hybrid DFT (HSE06) run on La6Gd2O11 (#186) finished: calculated direct band gap = 1.26 eV
r2SCAN+rVV10 run on AgGaSnO2 (#10) finished: mean atomic volume = 15 Å³/atom
r2SCAN+U run on Mg3V7Si5O20 (#12) finished: calculated electronic band gap = 2.6 eV
DFT (r2SCAN) run on CaZrO3 (Cmcm) finished: formation energy from the elements = -3.5 eV per atom; vs experiment: CaZrO3 (Pnma): formation enthalpy -1776 kJ/mol (powder, 298.15 K, hydrofluoric acid solution calorimetry)
r2SCAN+DMFT at 600 K with a fixed double counting, paramagnetic run on VNi2Bi (P63/mmc), double counting: fixed, bands: r2scan, kelvin: 600 finished: paramagnetic DMFT band gap = 0.0 eV
DFT (r2SCAN) run on ScWCu2C (P-1) finished: net magnetization = 0.0 Bohr magnetons per atom
hybrid DFT (HSE06) run on Na5SnP3 (#14) finished: calculated electronic band gap = 1.8 eV
hybrid DFT (HSE06) run on CaCl2F8 (I422) finished: calculated direct band gap = 5.34 eV
DFT (r2SCAN) run on TiMo3Sn2 (#127) finished: maximum local magnetic moment = 1.16 Bohr magnetons, magnetisation μ0M = 0.00 T, absolute spin polarisation at the Fermi level = 0.00 %, energetic preference for ferromagnetism over the lowest-lying alternative ordering = -60 meV per magnetic atom
r2SCAN+U+rVV10 run on Cs2MoCl6 (#225) finished: mean atomic volume = 29 Å³/atom; vs experiment: volume 29.58 Å³/atom (293 K, diffraction)
DFT (r2SCAN) run on AlZr3N5 (#12) finished: crystallographic density Dx = 5.35 g/cm³, signed distance to the hull of all other phases (positive above) = 69 meV/atom, E_coh = 6.65 eV per atom
DFT (r2SCAN) run on TaMnAl (Cmcm), (101) surface finished: specific surface energy = 2.4 J/m²
DFT (r2SCAN) run on Mo5Si2 (#2) finished: crystallographic density Dx = 8.76 g/cm³, signed distance to the hull of all other phases (positive above) = 67 meV/atom, E_coh = 5.64 eV per atom, electronic density of states at the Fermi level N(EF) = 0.51 per eV per atom
r2SCAN+rVV10 run on TeO (#4) finished: calculated electronic band gap = 0.7 eV
DFT (r2SCAN) run on Pt3RhO5 (P42/m) finished: crystallographic density Dx = 11.38 g/cm³, E_coh = 4.63 eV per atom, electronic density of states at the Fermi level N(EF) = 0.335 per eV per atom
r2SCAN+rVV10 run on CuSnP (Pnma) finished: crystallographic density Dx = 6.16 g/cm³, signed distance to the hull of all other phases (positive above) = 56 meV/atom, E_coh = 3.76 eV per atom, electronic density of states at the Fermi level N(EF) = 0.04 per eV per atom
DFT (r2SCAN) run on EuTiCr3As5 (P63mc) finished: crystallographic density Dx = 6.22 g/cm³, signed distance to the hull of all other phases (positive above) = 145 meV/atom, E_coh = 3.76 eV per atom, electronic density of states at the Fermi level N(EF) = 0.43 per eV per atom
r2SCAN+rVV10 run on ScSn3Bi5 (#1) finished: mean atomic volume = 31 Å³/atom
r2SCAN+DMFT at 600 K with a fixed double counting, paramagnetic run on CaCu5-type YFe5, double counting: fixed, kelvin: 600 finished: paramagnetic DMFT band gap = 0.0 eV
DFT (r2SCAN) run on RhPdZn2 (P4/mmm) finished: shear modulus = 76 GPa, Young modulus = 199 GPa
PBEsol+DMFT at 600 K with a fixed double counting, paramagnetic run on NaCo2S4 (P2/m), double counting: fixed, bands: pbesol, kelvin: 600 finished: paramagnetic DMFT band gap = 0.0 eV, DMFT mass enhancement = 1.19, Sommerfeld coefficient γ per formula unit from DMFT = 14.5 mJ/(mol K²), maximum single-axis long-lived local moment of the paramagnetic phase from DMFT = 0.21 Bohr magnetons, largest instantaneous local magnetic moment along one axis from DMFT = 1.32 Bohr magnetons
r2SCAN+rVV10 run on Cu2CoSe3 (Cc) finished: formation energy from the elements = -0.2 eV per atom
r2SCANh run on X1-Sm2SiO5 finished: crystallographic density Dx = 6.43 g/cm³, signed distance to the hull of all other phases (positive above) = -53 meV/atom; vs experiment: density 6.36 g/cm³
r2SCAN+rVV10 run on CdAl3Sb5 (#88) finished: formation energy from the elements = -0.1 eV per atom